Fr2RhF5 in P4/mmm by r2SCAN+D3(BJ) -> maximum spin magnetic moment on a single atom 0.000 μB
Zr4N2TeSe in P-6m2 by MACE-MPA-0 (machine-learned potential) (remark: without LO-TO splitting) -> highest Γ-point phonon frequency 453 cm^-1
Ca2ZnNi2 in Immm, cell parameters taken from Ca2MgNi2 by HSE06 -> calculated band gap 0.0 eV
CdLa2N2 in I4/mmm by HSE06 -> average DOS within approximately ±0.2 eV of the Fermi level 0.222 states/eV per atom
Sr4MgAsP7 in Cm by PBEsol -> G_Hill 31.63 GPa, E_VRH 78.37 GPa, highest zone-center phonon frequency of the computed cell 474.8 cm^-1, E_mix (ref. Sr5AsP7 and Mg5AsP7, both Cm) 8.096 meV atom⁻¹, Hill-averaged Poisson ratio 0.239, polycrystalline P-wave velocity 5.130 km s⁻¹
SnGe7Si4 in P1 by r2SCAN -> reciprocal of the direction-averaged inverse hole effective mass 0.115 m_e, highest zone-center phonon frequency of the computed cell 465.5 cm^-1, E_mix (ref. Ge2Si and Sn2Si, both Imma) 12.34 meV atom⁻¹
Cu2Ge in Fm-3m by LDA -> average DOS within approximately ±0.2 eV of the Fermi level 0.364 states/eV per atom, mean Fermi velocity ⟨v_F⟩ 10.76 10⁵ m/s
Na2SiN2 in C2/m by r2SCAN (remark: doubtful) -> reciprocal of the direction-averaged inverse hole effective mass 2.042 m_e
MgTe in R-3m by HSE06+BSE -> refractive index at λ = 589 nm from the Bethe–Salpeter equation 2.634
MnFe2ZnN in P4/mmm by r2SCAN -> volume 11 Å³ per atom
Mg3BN3 in P63/mmc, +3% uniaxial strain along [1-100] by PET-OMat-S (machine-learned potential) -> elastic strain energy 3.570 meV atom⁻¹, axial stress under uniaxial loading (tensile positive) 3.169 GPa
GeSi3 in P3m1 by PBEsol (remark: without LO-TO splitting) -> highest Γ-point phonon frequency 490 cm^-1 [experiment: Si0.75Ge0.25 (diamond-type random alloy, Fd-3m): highest zone-centre phonon = 502 cm⁻¹ (film, 300 K, Raman scattering)]
rhombohedral LaFeO3 in R-3c, -3% axial strain in the [0001] direction by r2SCAN-L -> average DOS within approximately ±0.2 eV of the Fermi level 0.478 states/eV per atom, spin polarization near E_F -47.74 %, maximum spin magnetic moment on a single atom 3.371 μB [experiment: unstrained LaFeO3 (Pnma): ordered moment = 4.65 μB (for Fe, 43 K, neutron powder diffraction)]
K2Na2TiTe4 in C222 by HSE06 -> maximum first-shell Na–neighbour separation r_max 3.048 Å
GaAlB3N5 in R3m, at p = 10 GPa by r2SCAN -> volume 8 Å³ per atom
MoTlOCl4 in C2, biaxially strained by +1.5% in the (100) plane by HSE06 -> calculated band gap 1.9 eV